DFT results

1. Cu2VS4 (P-42m), +0.8% biaxial strain in the (001) plane: r²SCAN+D3(BJ) D(E) averaged from about 0.2 eV below to about 0.2 eV above EF 0.772 states/eV per atom, strain energy 1.003 meV atom⁻¹, average in-plane stress (tensile positive) 0.843 GPa
2. tetragonal MnAu4 (I4/m): PBEsol+SOC D(E) averaged from about 0.2 eV below to about 0.2 eV above EF 0.325 states/eV per atom, largest on-site spin moment 3.918 μB, maximum absolute local orbital moment 0.010 μB [measured: ordered moment = 4.15 μB (for Mn)]
3. trigonal Hf2TaSe2Te4 (P3m1): HSE06 D(E) averaged from about 0.2 eV below to about 0.2 eV above EF 0.321 states/eV per atom
4. rhombohedral Hf2MoAl3 (R-3m): HSEsol+SOC D(E) averaged from about 0.2 eV below to about 0.2 eV above EF 0.478 states/eV per atom
5. tetragonal Ti4Mn (I4/m): r2SCAN D(E) averaged from about 0.2 eV below to about 0.2 eV above EF 1.114 states/eV per atom
6. orthorhombic Ga4NAs3 (Amm2): PBEsol+D3(BJ) D(E) averaged from about 0.2 eV below to about 0.2 eV above EF 0.143 states/eV per atom
7. tetragonal TiMn2 (I4/mmm): HSE06 D(E) averaged from about 0.2 eV below to about 0.2 eV above EF 0.252 states/eV per atom, mean magnitude of the group velocity on the Fermi surface 4.427 10⁵ m/s
8. bcc Ta, +2.4% [111] uniaxial strain: PBEsol D(E) averaged from about 0.2 eV below to about 0.2 eV above EF 1.367 states/eV per atom, mean magnitude of the group velocity on the Fermi surface 5.884 10⁵ m/s, orientationally averaged unscreened plasma frequency 9.007 eV, ab-plane unscreened plasma frequency 8.996 eV, free-carrier plasma energy in the c direction 9.027 eV, orientationally averaged ρλ figure of merit 4.136 10⁻¹⁶ Ω m² [measured: unstrained Ta (Im-3m): plasma energy = 7.2 eV (295 K, Drude fit), plasma energy = 6.2 eV]
9. hexagonal NbS (P-6m2), (10-10) in-plane biaxial strain of +2%, no out-of-plane cell relaxation: rev-vdW-DF2 D(E) averaged from about 0.2 eV below to about 0.2 eV above EF 0.679 states/eV per atom, mean magnitude of the group velocity on the Fermi surface 5.357 10⁵ m/s, strain energy 17.04 meV atom⁻¹, average in-plane stress (tensile positive) 8.107 GPa
10. hexagonal CuScSn (P63mc): LDA D(E) averaged from about 0.2 eV below to about 0.2 eV above EF 0.202 states/eV per atom
11. rhombohedral Ag3Si2 (R-3m), in the unit cell of Cu3Si2: HSE06 D(E) averaged from about 0.2 eV below to about 0.2 eV above EF 0.202 states/eV per atom
12. rhombohedral Sr2Au3Pb (R-3m), in the unit cell of Sr2Au3Ge: optB88-vdW (remark: doubtful) D(E) averaged from about 0.2 eV below to about 0.2 eV above EF 0.388 states/eV per atom
13. ZrAl2Ga (I4/mmm): PBEsol D(E) averaged from about 0.2 eV below to about 0.2 eV above EF 0.310 states/eV per atom, mean magnitude of the group velocity on the Fermi surface 6.667 10⁵ m/s, arithmetic mean of the Voigt and Reuss shear moduli 83.79 GPa, Young's modulus (Voigt–Reuss–Hill average) 200.6 GPa, single-crystal elastic constant C11 193.9 GPa, single-crystal elastic constant C12 107.0 GPa
14. rhombohedral YSnN2 (R-3m): PBEsol D(E) averaged from about 0.2 eV below to about 0.2 eV above EF 0.729 states/eV per atom, mean magnitude of the group velocity on the Fermi surface 2.834 10⁵ m/s, arithmetic mean of the Voigt and Reuss shear moduli 68.29 GPa, Young's modulus (Voigt–Reuss–Hill average) 176.1 GPa, single-crystal elastic constant C11 234.7 GPa, single-crystal elastic constant C12 70.81 GPa
15. tetragonal Y5Te (P4/mmm): HSE06 D(E) averaged from about 0.2 eV below to about 0.2 eV above EF 1.305 states/eV per atom
16. HfZr3Pt2 (P4mm): HSE06 D(E) averaged from about 0.2 eV below to about 0.2 eV above EF 0.413 states/eV per atom